When Nb5Ge3 in I4/mcm is calculated with r2SCAN0, the total magnetic moment per atom is 0.06 μ_B/atom.

We ran r2SCAN+D4 on B1 BaO and found that its static dielectric constant is 57.1. As measured, it has a static permittivity of 34 (298 K).

When wurtzite ZnO in P63mc is calculated with B3LYP, the calculated direct band gap is 2.78 eV. In experiments on it, the band gap is 3.2 eV (wurtzite).

We ran r2SCAN0 on NiCr2O4 in Fd-3m and found that its atomic volume is 10.2 Å³/atom. Experimentally, it has a volume of 10.24 Å³/atom (302 K, diffraction).

When CrCs2O4 in Pnma, #62 is calculated with PBEsol, the atomic volume is 20.7 Å³/atom. As measured, CrCs2O4 (Pnma) has a volume of 20.71 Å³/atom (diffraction).

When Cs2AgBiBr6 in Fm-3m is calculated with PBE, the bulk modulus K is 20 GPa. Experimentally, it has a bulk modulus of 27.3 GPa.

We ran PBE0 on CsCl-type CsI and found that its atomic volume is 50.0 Å³/atom. As measured, it has a volume of 47.62 Å³/atom (diffraction).

When baddeleyite (O2Zr) is calculated with vdW-DF-cx, the atomic volume is 11.6 Å³/atom. Experimentally, it has a volume of 11.72 Å³/atom (diffraction).

We ran vdW-DF3-opt2 on CaCl2-type CaBr2 in Pnnm and found that its ΔHf is -2.09 eV per atom. As measured, CaBr2 (Pnnm) has a formation enthalpy of -682.8 kJ/mol.

We ran HSE06 on orthorhombic FeHoO3 (structure relaxed with r2SCAN+rVV10) (remark: on the structure from r²SCAN+rVV10) and found that its clamped-ion dielectric permittivity ε(∞) is 4.97.

When Ga5Gd3O12 garnet is calculated with r²SCAN, the longitudinal sound speed cl is 6.40 km/s, the transverse acoustic velocity is 3.50 km/s and the Debye temperature TD is 509 K. When it is measured, the longitudinal speed of sound is 6.393 km/s (garnet, single crystal, 298 K, Hill average of single-crystal constants, adiabatic, ultrasonic pulse), the transverse speed of sound is 3.529 km/s (garnet, single crystal, 298 K, Hill average of single-crystal constants, adiabatic, ultrasonic pulse) and the Debye temperature is 515 K (garnet, from elastic constants).

We ran HSE06+D3 on A15 Nb3Ge in Pm-3n and found that its total magnetic moment per atom is 0.18 μ_B/atom.

When Br2Fe in P-3m1, #164 is calculated with MACE-MPA-0 (a learned potential that was trained on PBE), at its own relaxed structure and not DFT's, the ΔHf is -0.43 eV per atom. Measurements on it find a formation enthalpy of -249.8 kJ/mol (298 K).

When galena (PbS) in Fm-3m is calculated with MACE-MPA-0 (a learned potential that was trained on PBE), at its own relaxed structure and not DFT's, the ΔHf is -0.54 eV per atom. In the lab, PbS (Fm-3m) shows a formation enthalpy of -24 kcal/mol (galena, 298 K).

When ClO3Rb in R3m, #160 is calculated with rVV10 (remark: without LO-TO splitting), the highest optical phonon frequency at Γ is 850 cm-1.

When wurtzite SZn is calculated with AM05, the atomic volume is 19.4 Å³/atom. As measured, it has a volume of 19.81 Å³/atom (diffraction).